GaInCuLiO₄ in P3m1 | PBE | highest zone-centre vibration of the computed cell 850.8 cm⁻¹
TiTaAl6 in C2/m, (010) surface, 9.5 Å film | PBEsol | work function 4.4 eV
2H-SnS2 in P-3m1, sheet, 4 layers | PBE+D3 | ionization energy 6.6 eV; vs lab value: SnS2 (P-3m1): ionisation energy 6.44 eV (single crystal, 300 K, slight surface contamination, possible band bending, XPS)
CuAg3I4 in P-43m | WC | bulk modulus 41 GPa
MgZn2Te3 in P3m1, neutral O interstitial, 24-atom cell, from the pure elements | PBE+D4 (remark: doubtful: it includes the strain energy of another functional's geometry) | defect formation energy -1.4 eV
BiNa, thin (110)-oriented layer, thickness ≈ 12 Å, indexed as {100} in the underlying cubic cell | PBEsol | lattice constant a 4.789 Å | lattice constant b 4.844 Å | mean distance to the nearest neighbour 3.328 Å | height between the outermost atoms 10.26 Å
TiBrCl in P4/nmm | PBE | net moment 0.7 μB/atom
(11-20)-oriented AlGaNAs surface in P3m1, film thickness 3.5 Å | PBEsol | ionization energy 5.4 eV
(11-20)-oriented Cu₂La surface in P6/mmm, film thickness 10.7 Å | PBEsol | surface energy 1.3 J/m2
Rh₂P (dirhodium phosphide) in Fm-3m, neutral antisite rhodium on the phosphorus sublattice, 24-site supercell, μ_Rh at the Rh-rich limit | PET-OMat-S (machine-learned potential) | defect formation energy 2.5 eV
(111)-oriented vacancy-ordered double perovskite rubidium hexabromostannate surface, film thickness 18.4 Å | LDA | electron affinity 5.2 eV
In₂S₃ (indium sulfide) in R-3c | PBE0@PBE | computed smallest direct gap 2.369 eV; vs lab value: In2S3 (β, I41/amd): smallest direct gap 2.03 eV (300 K, optical)
NaAlGe in P4/nmm, (100) surface, 10.5 Å film | MS2 (remark: doubtful: it includes the strain energy of another functional's geometry) | surface energy 0.7 J/m2
(11-20)-oriented ordered Si₀.₅Ge₀.₅ surface in P-6m2, H-terminated 9.8 Å slab | PBEsol0 | electron affinity 2.8 eV
Mo₆WC₇ in P-6m2, molybdenum-site vanadium (site 1 of 3), 5.56% V doping | r²SCAN | density of states within about 0.4 eV of the Fermi level 0.230 states/eV per atom
Ti₂N (dititanium nitride) in I4₁/amd, (001) facet, film thickness 10.9 Å | LDA | density of states within about 0.2 eV of the Fermi level 0.606 states/eV per atom
PdAgNaH₄ in I-4m2 | RPBE | volume 12 Å³/atom
ordered Mg₀.₅Zn₀.₅Ge₀.₅Si₀.₅O₃ in R3 | PBE (remark: doubtful) | hole mass (harmonic mean over directions) 2.872 m_e
ZrPtSi2 in Pmc21, (010) surface, 20.8 Å film | revPBE | work function 2.3 eV
(0001)-oriented hcp gold surface in P6₃/mmc, film thickness 7.2 Å | PBE | density of states within about 0.2 eV of the Fermi level 0.324 states/eV per atom
ordered GaTe₀.₅Se₀.₅ in R3m, two-dimensional crystal, 3-layer stack | HSE06@PBE | computed smallest direct gap 1.216 eV; vs lab value: GaTe0.5Se0.5 (alloy, monoclinic, C2/m): band gap 1.8 eV (nanostructure, photoluminescence)
Ni₄TaTi in F-43m | PBE | density of states within about 0.4 eV of the Fermi level 1.299 states/eV per atom | largest spin moment on one atom 0.002 μB
ReCu₂Br₆ in R-3, two-dimensional crystal, 1-layer-thick film | rev-vdW-DF2 | ionization energy 5.8 eV
IrRuBr₆ in P-31m, neutral native iridium interstitial, 24 atoms per supercell | r²SCAN (remark: doubtful) | density of states within about 0.4 eV of the Fermi level 0.390 states/eV per atom